Computed values

formula & case & theory & maximum site-projected spin moment [Bohr magnetons] & measured \\
\hline
tetragonal strontium nickel tungstate & uniaxial strain ∥ [001]: -1% & HSEsol & 1.724 & Sr2NiWO6 (I4/m): ordered moment 1.9 μB (for Ni, give or take 0.2, at 1.5 K, by neutron diffraction, on a powder) \\